Simulation summary

DFT (PBEsol) run on RbKH2 (P4/mmm) finished: G_VRH = 9.98 GPa, isotropic Young's modulus in the Voigt–Reuss–Hill (VRH) scheme = 24.03 GPa, Γ-point frequency of the computational cell's topmost phonon branch = 636.1 cm-1, ΔE_mix vs. Fm-3m KH and Fm-3m RbH = 8.123 meV/atom, Poisson's ratio (Voigt–Reuss–Hill average) = 0.205, isotropic aggregate V_P = 3.513 km/s
DFT (LDA) run on AlBN2 (P-4m2), +4.5% biaxial strain in the (001) plane finished: V/N = 8.4 Å³/atom
SCAN run on zinc-blende SnGe, -1.5% biaxial strain in the (001) plane finished: density of electronic states g(E) within roughly 0.2 eV on either side of the Fermi level = 0.030 states/eV per atom
DFT (PBE) run on FeSi-type PtAl finished: V/N = 14.8 Å³/atom
MACE-MPA-0 (machine-learned potential) run on rock-salt HfC finished: V/N = 12.6 Å³/atom
DFT (PBEsol) run on TiPt2 (Cmmm) (remark: doubtful) finished: density of electronic states g(E) within roughly 0.2 eV on either side of the Fermi level = 0.895 states/eV per atom, largest atomic spin magnetic moment = 0.288 μ_B
PET-OMAD-S (machine-learned potential) run on alpha-GeTe finished: V/N = 26.1 Å³/atom; vs expt.: GeTe (Fm-3m): volume = 26.81 Å³/atom (diffraction)
DFT (PBE) run on B2 ScCu, on the lattice of ScPt (remark: doubtful) finished: average v_F = 4.855 10⁵ m/s
PBE+D4 run on B2AsSb (P-4m2), +1.2% biaxial strain in the (001) plane (remark: without LO-TO splitting) finished: top zone-centre optical mode = 667 cm-1
DFT (PBEsol) run on antiperovskite K3AuO, -0.5% biaxial strain in the (001) plane finished: V/N = 27.8 Å³/atom; vs expt.: unstrained K3AuO (Pm-3m): volume = 28.78 Å³/atom (diffraction)
PET-OMAD-S (machine-learned potential) run on delafossite CuAlO2 (R-3m) (remark: without LO-TO splitting) finished: top zone-centre optical mode = 747 cm-1; vs expt.: highest zone-centre phonon = 767 cm⁻¹ (delafossite, powder, Raman spectroscopy)
DFT (r2SCAN) run on HfTaVC2 (R3m), on the lattice of TiTaVC2 finished: density of electronic states g(E) within roughly 0.2 eV on either side of the Fermi level = 0.338 states/eV per atom, direction-averaged Drude plasma frequency = 2.678 eV, ħω_p,ab = 2.779 eV, Drude plasma frequency for light polarized along c = 2.464 eV, ρ_0λ averaged over transport directions = 20.50 10⁻¹⁶ Ω m², ρλ perpendicular to the c-axis = 18.47 10⁻¹⁶ Ω m²
DFT (r2SCAN) run on cristobalite-type BPO4 finished: V/N = 10.5 Å³/atom; vs expt.: volume = 10.38 Å³/atom (diffraction)
DFT (PBEsol) run on NbP (P-6m2) finished: ρλ perpendicular to the c-axis = 45.68 10⁻¹⁶ Ω m², out-of-plane (c-axis) ρλ product = 30.72 10⁻¹⁶ Ω m²
WC run on Cu2Al3 (P-3m1), +1% biaxial strain in the (0001) plane finished: density of electronic states g(E) within roughly 0.2 eV on either side of the Fermi level = 0.263 states/eV per atom
DFT (r2SCAN) run on RuNiSi2 (P4/mmm) finished: frequency of the lowest Γ-point optical mode (negative values denote imaginary frequencies) = 123.0 cm-1
DFT (PBEsol) run on Al2AsP (R-3m) finished: Debye temperature Θ_D from the average sound velocity = 459.1 K
DFT (PBEsol) run on Nb4Fe3RuSb4 (P-43m) finished: incompressibility = 184 GPa
DFT (LDA) run on Ba (Im-3m), at 4.5 GPa finished: V/N = 39.0 Å³/atom; vs expt.: Ba (Im-3m) at ambient pressure: volume = 63.44 Å³/atom (300 K, diffraction)
DFT (PBEsol) run on B11 TiAg finished: out-of-plane (c-axis) ρλ product = 20.15 10⁻¹⁶ Ω m²
WC run on β-cristobalite SiO2 (I-42d) finished: electron effective mass m* = 0.56 m_e; vs expt.: SiO2 (amorphous): electron mass = 0.5 m_e (film, tunnelling effective mass, thermally grown thin oxide, Fowler-Nordheim tunnelling)
DFT (PBE) run on PdSe (P6_3/mmc) finished: V/N = 18.7 Å³/atom; vs expt.: PdSe (P42/mbc): volume = 19.50 Å³/atom (153 K, diffraction)
WC run on LiC (Immm), -0.8% biaxial strain in the (001) plane finished: ΔE vs. the undeformed cell = 0.604 meV/atom, average in-plane stress (σ_xx + σ_yy)/2 (tensile > 0) = -1.074 GPa
DFT (PBEsol) run on LuNiC2 (Amm2) finished: density of electronic states g(E) within roughly 0.2 eV on either side of the Fermi level = 0.269 states/eV per atom, average v_F = 3.934 10⁵ m/s, direction-averaged Drude plasma frequency = 3.300 eV, ρ_0λ averaged over transport directions = 20.56 10⁻¹⁶ Ω m²
DFT (PBE) run on Ti2AlN (P6_3/mmc), +1.2% biaxial strain in the (0001) plane finished: calculated energy band gap = 0.00 eV; vs expt.: unstrained Ti2AlN (MAX phase, P63/mmc): band gap = 0 eV (a metal, no gap)
DFT (PBEsol) run on LiBC (P6_3/mmc), +0.5% uniaxial strain along [1-100] finished: average Poisson strain = -0.033 %
DFT (PBE) run on CaF2-type PtAl2 finished: V/N = 17.8 Å³/atom; vs expt.: volume = 17.20 Å³/atom (diffraction)
MACE-MPA-0 (machine-learned potential) run on PtRu3 (P-6m2) finished: V/N = 14.3 Å³/atom
DFT (PBEsol) run on CaGe (Cmcm), on the lattice of CaSi finished: mean nearest-neighbour distance = 2.782 Å, avg. NN distance at the Ge site (2 neighbors) = 2.533 Å
DFT (PBEsol) run on Ta2MoCN2 (Amm2) finished: calculated energy band gap = 0.00 eV
GFN1-xTB (tight binding) run on hexagonal GaN, -1% biaxial strain in the (0001) plane finished: V/N = 12.8 Å³/atom; vs expt.: unstrained GaN (P63mc): volume = 11.52 Å³/atom (diffraction)
DFT (r2SCAN) run on Ir2RhPt (I4/mmm) finished: density of electronic states g(E) within roughly 0.2 eV on either side of the Fermi level = 1.244 states/eV per atom, average v_F = 4.547 10⁵ m/s, G_VRH = 170.9 GPa, isotropic Young's modulus in the Voigt–Reuss–Hill (VRH) scheme = 436.8 GPa, elastic stiffness constant C11 = 515.7 GPa, elastic stiffness constant C12 = 225.5 GPa